Computed values

Ca2FeO3Br [P4/nmm], sheet, 2 layers
functional: HISS
remark: not the ground state
largest single-site spin moment (m_max): 4.091 Bohr magnetons

Sc4Rh3Cu(110) surface [P4/mmm, no. 123], 9.0 Å film
functional: DFT-PBEsol
surface energy γ: 1.65 J/m^2

Sr3SeTe2 [P-3m1], neutral Se vacancy, 24-atom cell
functional: hybrid DFT (HSE06)
computed largest spacing between adjacent energy levels near the Fermi level: 1.485 eV
computed highest occupied to lowest unoccupied eigenvalue gap: 0.701 eV

B2 IrAl, Sc at the Ir position (ScIr), 6.25% Sc
functional: DFT-PBEsol
D(E) averaged from about 0.4 eV below to about 0.4 eV above E_F: 0.427 states/eV per atom

Pt2Au(110) surface [I4/mmm, no. 139], 9.9 Å film
functional: optB88-vdW
D(E) averaged from about 0.2 eV below to about 0.2 eV above E_F: 1.359 states/eV per atom

Mg3S2Se [Immm, no. 71]
functional: MACE-MPA-0 (machine-learned potential)
cell volume per atom: 18.7 Å³ per atom

Mg2NiCu [Fm-3m, no. 225]
functional: PBEsol+SOC
D(E) averaged from about 0.4 eV below to about 0.4 eV above E_F: 0.441 states/eV per atom

CsRbF4 [Cmmm, no. 65]
functional: DFT (r2SCAN)
D(E) averaged from about 0.4 eV below to about 0.4 eV above E_F: 0.709 states/eV per atom
Hill shear modulus: 12.83 GPa
polycrystalline Young's modulus (Hill): 32.24 GPa
energy of mixing ΔE_mix (reference states: CsF2 and RbF2, both in space group I4/mmm): 8.160 meV/atom
Poisson's ratio (Hill): 0.257
longitudinal sound velocity v_l (polycrystalline): 3.100 km s⁻¹

Ta3Nb2TiC6 [P-1], neutral C vacancy (next to 2 Nb, 3 Ta and 1 Ti), 24-atom cell, from the pure elements
functional: DFT (LDA)
remark: doubtful: it includes the strain energy of another functional's geometry
formation energy E_f: 0.74 eV

Ta3Nb3Pd2 [R32, no. 155]
functional: mBEEF
D(E) averaged from about 0.4 eV below to about 0.4 eV above E_F: 1.020 states/eV per atom

Pt6AuIn [P4/mmm, no. 123], neutral C interstitial (C_i), 32-atom cell, from the pure elements
functional: DFT (r2SCAN)
remark: doubtful
formation energy E_f: 1.57 eV

YAlO3 [Pnma], Ge substituting for Al, 1 in 8
functional: DFT (r2SCAN)
net spin magnetisation per cell: 1 Bohr magnetons
largest single-site spin moment (m_max): 0.308 Bohr magnetons

Ni6TiSi2Ge2 [Amm2, no. 38]
functional: MACE-MPA-0 (machine-learned potential)
enthalpy of formation: -0.50 eV/atom

MgZnSe2 [Cm, no. 8], Al at the Zn position (AlZn) (site 1 of 2), under +0.8% of biaxial strain in the (10-10) plane ({211} on the underlying cubic axes), 1 in 8
functional: N12
computed largest spacing between adjacent energy levels near the Fermi level: 1.656 eV
computed highest occupied to lowest unoccupied eigenvalue gap: 0.000 eV

Tl4ZrTe4(110) surface [C2/m, no. 12], 8.1 Å film
functional: HISS+SOC
computed lowest direct band-gap energy E_dir: 1.604 eV

chalcopyrite ZnSnAs2, Si at the Zn position (SiZn), 1 in 10
functional: r²SCAN+rVV10
remark: doubtful: it includes the strain energy of another functional's geometry
substitution energy: 1.94 eV

cubic perovskite SrSiO3, Er at the Sr position (ErSr), 25% Er
functional: DFT (r2SCAN)
computed highest occupied to lowest unoccupied eigenvalue gap: 0.000 eV

Au8Ag [I4/mmm, no. 139]
functional: PET-OMat-S (machine-learned potential)
bulk modulus: 128 GPa

In3AlAs2Sb2 [C2, no. 5], Si at the Al position (SiAl), 1 in 5
functional: GAM
computed highest occupied to lowest unoccupied eigenvalue gap: 0.000 eV

chalcopyrite ZnGeP2
functional: optB88-vdW
bulk modulus: 72 GPa
experiment: bulk modulus 79 GPa (energy-dispersive x-ray diffraction in a diamond anvil cell)

Zn2CdHgTe4 [I-42m]
functional: Stillinger-Weber (force field)
second-order elastic constant C44: 19.74 GPa
highest zone-center phonon frequency of the computed cell: 260.9 cm^-1
Poisson's ratio (Hill): 0.329
longitudinal sound velocity v_l (polycrystalline): 3.352 km s⁻¹
polycrystalline transverse sound velocity: 1.691 km s⁻¹
Debye temperature from elastic wave velocities: 179.7 K

Mg2TiIn3S8 [R-3m, no. 166], neutral Ti antisite on the Mg site (TiMg), 28-atom cell
functional: hybrid DFT (HSE06)
remark: doubtful
computed largest spacing between adjacent energy levels near the Fermi level: 0.978 eV

HfTaB4 [P6/mmm, no. 191], Zr at the Hf position (ZrHf), 1 in 4
functional: BEEF-vdW
substitution energy: -0.02 eV

YFeC [P42/mmc, no. 131], Lu at the Y position (LuY), 1 in 8
functional: DFT-PBEsol
substitution energy: -0.05 eV

Hf5IrGa2 [Fmmm, no. 69], neutral Xe interstitial (Xe_i), 32-atom cell, from the pure elements
functional: DFT (r2SCAN)
formation energy E_f: 7.96 eV

NiPt [C2/m, no. 12], neutral Pt vacancy (VPt) (next to 8 Ni and 4 Pt), 32-atom cell, Ni-rich
functional: MACE-MPA-0 (machine-learned potential)
formation energy E_f: 1.53 eV

NbW3Se4Te4 [P3m1, no. 156]
functional: rVV10
remark: doubtful
D(E) averaged from about 0.4 eV below to about 0.4 eV above E_F: 0.290 states/eV per atom

V4AuC2S [P-6m2, no. 187], neutral S antisite on the Au site (S_Au), 32-atom cell, from the pure elements
functional: LAK
remark: doubtful: it includes the strain energy of another functional's geometry
formation energy E_f: -0.57 eV

CaNiCN [P4/nmm], (100) surface, 8.6 Å film
functional: r²SCAN+rVV10
D(E) averaged from about 0.2 eV below to about 0.2 eV above E_F: 0.428 states/eV per atom

Au2C3Se3 [P-1]
functional: DFT (r2SCAN)
remark: doubtful: it includes the strain energy of another functional's geometry
enthalpy of formation: 0.18 eV/atom

Cs2Hg3I8 [P1, no. 1], Sr at the Cs position (SrCs), 1 in 4
functional: DFT (r2SCAN)
remark: doubtful
substitution energy: -0.33 eV

Mn2Ge(10-10) surface [P-62m, no. 189], 22.3 Å film
functional: DFT (r2SCAN)
magnetic moment: 2.19 μB/atom